DFT results

We ran DFT-HSE06 on Y2Mg7S10 in C2/m and found that its calculated band gap is 3.36 eV.
When Cs3Fe4S6 in C2/m is calculated with DFT-r2SCAN, the calculated band gap is 1.00 eV.
When orthorhombic KNaZnSn in Pmmn, No. 59 is calculated with r²SCAN+rVV10, the calculated band gap is 0.18 eV.
When trigonal Rb3NaI2 in P-3m1, No. 164 is calculated with r²SCAN+rVV10, the calculated band gap is 0.00 eV.
We ran DFT-HSE06 on defect chalcopyrite CdAl2Te4 in I-4 and found that its calculated band gap is 2.58 eV.
We ran DFT-PBE on β-RbCrCl3 in C2/m and found that its calculated band gap is 0.32 eV.
We ran DFT-HSE06 on cubic Cs2TlSbF6 in Fm-3m, No. 225 and found that its calculated band gap is 3.22 eV.
When cubic rubidium hexafluorotantalate in Fm-3m, No. 225 is calculated with DD-r²SCANH with spin-orbit coupling, the calculated band gap is 13.95 eV.
We ran GW (G₀W₀@r²SCAN) on hexagonal lithium phosphide in P63/mmc, No. 194 and found that its calculated band gap is 1.79 eV.
We ran DFT-HSE06 on Li2ThN2 in P-3m1 and found that its calculated band gap is 3.27 eV.
When orthorhombic SrCuScSe3 in Cmcm, No. 63 is calculated with DFT-HSE06, the calculated band gap is 1.57 eV.
As measured, AlP (F-43m) has a band gap of 2.5 eV (4 K, excitonic edge of the indirect gap). When zinc-blende aluminum phosphide is calculated with DD-RSH-CAM, the calculated band gap is 2.51 eV.
When KIOF4 in Cm is calculated with G0W0 with spin-orbit coupling, the calculated band gap is 8.70 eV.
When tetragonal ZnNiO2 in P4/mmm, No. 123 is calculated with DFT-HSE06, the calculated band gap is 3.23 eV.
In the lab, CaMgZnN2 (alloy, P-3m1) shows a band gap of 2.45 eV (300 K, band-to-band photoluminescence peak). We ran DFT-HSE06 on trigonal CaMgZnN2 in P3m1, No. 156 and found that its calculated band gap is 2.39 eV.
Measurements on CaTa2O6 (phase not stated) find a band gap of 4.0 eV. When rhombohedral calcium metatantalate in R32, No. 155 is calculated with DFT-HSE06, the calculated band gap is 4.13 eV.
We ran DFT-HSE06 on orthorhombic Rb2PdI5Br in Fmm2, No. 42 and found that its calculated band gap is 0.77 eV.
When triclinic (AsCl3)(AsF3) in P-1, No. 2 is calculated with r²SCAN+rVV10, the calculated band gap is 4.37 eV.
We ran DFT-HSE06 on trigonal RbBi2F7 in P-3m1, No. 164 and found that its calculated band gap is 6.41 eV.
Experimentally, Lu2O3 (Ia-3) has a band gap of 5.5 eV (optical edge). When rhombohedral lutetium oxide in R-3c, No. 167 is calculated with DFT-PBE, the calculated band gap is 4.05 eV.
We ran DFT-HSE06 on orthorhombic BaCaGe in Pnma, No. 62 and found that its calculated band gap is 0.67 eV.
When monoclinic Na2H2S3O10F2 in P2/c, No. 13 is calculated with DD-r²SCANH, the calculated band gap is 11.11 eV.
We ran DFT-r2SCAN on orthorhombic sodium hexachlorozirconate in Pnnm, No. 58 and found that its calculated band gap is 3.95 eV.
When orthorhombic silver tetrafluoroaurate in Immm, No. 71 is calculated with DFT-HSE06, the calculated band gap is 3.21 eV.